First-principles data

compound, space group, system, method, remark, result, observed
orthorhombic Zr₃NiO, Cmcm, -, DFT-r2SCAN, -, density 7.22 g/cm3; formation energy with respect to competing phases -25 meV atom⁻¹; crystal binding energy relative to isolated atoms 6.30 eV atom⁻¹; DOS at E_F 0.63 per eV per atom, -
monoclinic Mg₃SeS₂, Cc, -, DFT-r2SCAN, -, magnetic moment per atom 0.0 μ_B/atom, -
trigonal TiNb₃Al₂C₂, P3m1, -, the RPA on formation and cohesion (on r2SCAN's orbitals), from hcp Ti, formation energy in the random phase approximation -0.65 eV atom⁻¹, -
zircon-type ScVO4, I41/amd, -, DFT-r2SCAN, -, magnetic moment per atom 0.0 μ_B/atom, -
orthorhombic HgCd₂SeS₂, Cmc2₁, -, r2SCAN+rVV10, -, magnetic moment per atom 0.0 μ_B/atom, -
MnPdSb6, C2/m, -, DFT-r2SCAN, -, bulk modulus 52 GPa, -
Ti4CrGe3, I4/mcm, -, DFT-r2SCAN, -, modulus of rigidity (G) 86 GPa; E-modulus 212 GPa, -
orthorhombic Mo₃Mn₃B₄, Amm2, "j: 0.95, double counting: fixed, bands: r2scan, kelvin: 600", r2SCAN+DMFT at 600 K with J = 0.95 eV and a fixed double counting, -, magnetic-ion share of the DMFT DOS at the gap edge where that share is smaller (0 if gapless or if a wide band sets the gap) 0.00 %, -
rhombohedral Co₂Sn₃S₃, R3̄, -, DFT-r2SCAN, -, modulus of rigidity (G) 68 GPa; E-modulus 167 GPa, -
Sc4Ru7Ge6, Im-3m, -, DFT-r2SCAN, -, energy release (−ΔE) on reactive uptake of N₂ 4.72 eV per molecule; N₂ uptake by weight in the first reaction step 2.6 %, -
hexagonal Li₃V₂Sb₄, P6₃/mmc, -, DFT-r2SCAN, -, magnetic moment per atom 0.0 μ_B/atom, -
monoclinic SrPrMgRuO₆, Pc, -, r2SCAN+rVV10, 4f moments left out, maximum magnetic moment on an individual atom 1.55 μ_B; net magnetization 0.00 T; FM stabilisation energy against the most favourable competing order -30 meV per magnetic atom, -
BiSb2Te4, R-3m, -, r2SCAN+rVV10, -, E_form -0.1 eV atom⁻¹, -
trigonal BaPb₂Cl₆, P3̄1m, -, AFQMC on cohesion (against r2SCAN), -, AFQMC correction to E_coh 0.11 eV atom⁻¹, -
tetragonal SrIr₄B₄, P4₂/n, -, r2SCAN with the coupling to phonons, -, linear specific heat coefficient at the r2SCAN level 19.49 mJ/(mol K²), -
Fe7Co4Ga, P-1, (001) surface, DFT-r2SCAN, -, surface energy per unit area 2.3 J m⁻², -
tetragonal Li₂AgAsS₄(114), I4̄2m, -, DFT-r2SCAN, -, surface energy per unit area 0.5 J m⁻², -
orthorhombic ZnGaAsS, Pmn2₁, -, r2SCAN+rVV10, -, density 4.80 g/cm3; formation energy with respect to competing phases 38 meV atom⁻¹; crystal binding energy relative to isolated atoms 3.38 eV atom⁻¹, -
Be2Si2As3P, C2, -, DFT-r2SCAN, -, average volume per atom 18 Å3/atom, -
B2 TiCo, -, -, DFT-r2SCAN, -, modulus of rigidity (G) 90 GPa; E-modulus 227 GPa, "shear modulus 54 GPa, Young's modulus 143 GPa"
tetragonal La₂Mn₃CuGe₄, P4̄m2, -, DFT-r2SCAN, the magnetic order is undecided, maximum magnetic moment on an individual atom 3.74 μ_B; net magnetization 0.00 T; spin polarization ratio at the Fermi energy (absolute value) 0.00 %; FM stabilisation energy against the most favourable competing order -33.5 meV per magnetic atom, -
cyclodecasulfur (sulfur), -, -, derived from diffusion Monte Carlo on cohesion (with LDA's fixed nodes) and from the RPA on formation and cohesion (on r2SCAN's orbitals), -, RPA underestimation of the cohesive energy 0.12 eV atom⁻¹, -
orthorhombic LiMnH₃, Pmmn, -, DFT-r2SCAN, -, E_form -0.2 eV atom⁻¹, -
rhombohedral Li₂CrO₄ (lithium chromate), R3̄, -, r2SCAN+U, -, E_form -2.1 eV atom⁻¹, "formation enthalpy -331.9 kcal/mol, or -2.056 eV/atom (298 K)"